Computed values

| crystal | symmetry | case | theory | result | expt. |
|---|---|---|---|---|---|
| cubic RuCoAl$_{2}$ intermetallic | Fm$\bar{3}$m | uniaxially strained by -0.8% along [111] | DFT (PBE) | calculated bandgap energy 0.00 eV | - |
| tetragonal AgInS$_{2}$ | - | - | optB86b-vdW | reciprocal of the direction-averaged inverse hole effective mass 0.198 m₀ | - |
| orthorhombic Ta$_{2}$AsP | Imm2 | uniaxially strained by +4.5% along [010] | DFT (PBE) | longest As bond length in the first coordination shell 2.646 Å; mean transverse normal strain -1.525 % | - |
| SrGa2 | P6/mmm | - | DFT (PBEsol) | compression modulus 47 GPa | - |
| rhombohedral WSSe | R3m | -0.75% (0001) biaxial strain | PBE0@PBE | calculated bandgap energy 1.92 eV | WSSe (R3m): optical gap 1.84 eV (film, 1 layer, photoluminescence band centre) |
| rhombohedral Ti$_{2}$Ru$_{4}$PtAl$_{3}$ intermetallic | R3m | - | r2SCAN+rVV10 | average volume per atom 13.8 A^3/atom | - |
| tetragonal manganese telluride (MnTe) | I$\bar{4}$m2 | - | DFT (PBEsol) | θ$_{D}$ from the mean sound velocity 144.8 K | MnTe (P63/mmc): Debye temperature 166 K (calorimetric, from heat capacity at 80 to 100 K) |
| B2NAs | Amm2 | - | PBE+D3(BJ) | enthalpy of formation 0.11 eV per atom | - |
| cubic strontium gallium bismuth oxide (Sr$_{2}$GaBiO$_{6}$) | Fm$\bar{3}$m | - | LAK | average volume per atom 13.4 A^3/atom | - |
| rhombohedral In$_{2}$B$_{2}$P$_{3}$As | R3m | - | DFT (r2SCAN) | average volume per atom 18.8 A^3/atom | - |
| orthorhombic titanium tantalum vanadium silicide (Ti$_{2}$TaVSi$_{4}$) | Pmmm | +1.5% uniaxial deformation along [010], cell otherwise fixed | DFT (r2SCAN) | mean nearest-neighbour distance 2.541 Å; shortest Ta–X distance (X in the first shell) 2.602 Å; longest Ta bond length in the first coordination shell 2.936 Å | - |
| rhombohedral Ga$_{5}$As$_{2}$Sb$_{3}$ | R3m | uniaxially strained by -3% along [0001] | r2SCAN+D3(BJ) | energy difference ΔE with respect to the unstrained lattice 8.750 meV per atom; uniaxial stress (+ tensile, − compressive) -3.506 GPa | - |
| ordered MoS0.5Se0.5Te | No. 8 | +6.75% [100]/[010] shear strain | DFT-LDA | reciprocal of the direction-averaged inverse hole effective mass 1.344 m₀ | - |
| rhombohedral Ni$_{4}$GeSi$_{3}$ | R3 | - | DFT (PBEsol) | electronic density of states near the Fermi level (within about 0.2 eV) 0.338 states/eV per atom | - |
| monoclinic SiGe$_{5}$N$_{8}$ | Pm | uniaxially strained by -0.5% along [010] | HSE06@PBE | calculated E$_{g}$^dir 4.046 eV | - |
| tetragonal CoAu$_{3}$AgCd$_{3}$ intermetallic | P4mm | uniaxially strained by -1.6% along [001] | DFT (PBE) | calculated bandgap energy 0.00 eV | - |